Within DFT (r2SCAN), M'-YTaO4 [P2/c] is found to have a volume of 12.3 Å³/atom. In experiments on it, the volume is 12.21 Å³/atom (diffraction).
Within PBE+D3, Heusler Ru2HfSn [Fm-3m] is found to have a volume of 16.3 Å³/atom.
Within vdW-DF2, Ru2VSi [Fm-3m] is found to have a volume of 13.9 Å³/atom.
Within B3LYP, 1T-HfTe2 [P-3m1] (remark: it relaxed far from the starting structure) is found to have a volume of 55.5 Å³/atom.
Within r2SCAN0, aluminum chloride [C2/m, No. 12] is found to have a volume of 23.2 Å³/atom. Measurements on it find a volume of 22.09 Å³/atom (diffraction).
BaFeSi4O10 [P4/ncc] was studied in AM05, where its volume equals 14.5 Å³/atom. In experiments on it, the volume is 14.19 Å³/atom (diffraction).
Within rVV10, NaCl-type calcium telluride is found to have a volume of 32.8 Å³/atom. In the lab, CaTe (Fm-3m) shows a volume of 31.93 Å³/atom (diffraction).
Within DFT (PBE), monoclinic hafnium oxide [P21/c, No. 14] is found to have a volume of 11.8 Å³/atom. Measurements on HfO2 (P21/c) find a volume of 11.53 Å³/atom (diffraction).
brown phase BaNd2CuO5 was studied in DFT (r2SCAN), where its volume equals 14.6 Å³/atom. Experimentally, it has a volume of 14.49 Å³/atom (diffraction).
Within MS2, monoclinic copper germanium sulfide [Cc, No. 9] is found to have a volume of 18.2 Å³/atom.
rock-salt silver chloride [Fm-3m, No. 225] was studied in r2SCAN0, where its volume equals 21.5 Å³/atom. In the lab, it shows a volume of 21.33 Å³/atom (diffraction).
CdI2-type magnesium iodide was studied in DFT (r2SCAN), where its volume equals 36.3 Å³/atom. When it is measured, the volume is 34.18 Å³/atom (150 K, diffraction).
InCl3 [C2/m] was studied in revPBE+D3, where its volume equals 26.5 Å³/atom.
Within DFT (r2SCAN), lithium gadolinium fluoride [I41/a, No. 88] is found to have a volume of 12.4 Å³/atom.
Within DFT (PBEsol), Ta5Ge3 [I4/mcm, No. 140] is found to have a volume of 16.3 Å³/atom.
Ca10Ge16B6O51 [Pba2, No. 32] was studied in vdW-DF3-opt2, where its volume equals 11.4 Å³/atom.
Within DFT (PBE), cubic cadmium telluride is found to have a volume of 36.2 Å³/atom. In experiments on it, the volume is 34.01 Å³/atom (diffraction).
Within vdW-DF2, Mn2SiO4 [Pnma] is found to have a volume of 12.3 Å³/atom. When Mn2SiO4 (Pnma) is measured, the volume is 11.62 Å³/atom (diffraction).
GdPd3 [Pm-3m] was studied in revPBE, where its volume equals 18.3 Å³/atom. Measurements on GdPd3 (Pm-3m) find a volume of 16.98 Å³/atom (diffraction).
corundum-type Mg4Ta2O9 was studied in optB88-vdW, where its volume equals 10.9 Å³/atom. When it is measured, the volume is 10.82 Å³/atom (diffraction).
Within revTPSS, rock-salt nickel oxide is found to have a volume of 9.0 Å³/atom. As measured, it has a volume of 9.12 Å³/atom (diffraction).
NaCl-type strontium telluride was studied in vdW-DF3-opt2, where its volume equals 36.6 Å³/atom.
Within DFT (PBEsol), CaB3O3(OH)5·4H2O [P21/c] is found to have a volume of 8.0 Å³/atom.
Within revPBE, iron orthosilicate olivine is found to have a volume of 11.3 Å³/atom. In experiments on Fe2SiO4 (Pnma), the volume is 10.97 Å³/atom (293 K, diffraction).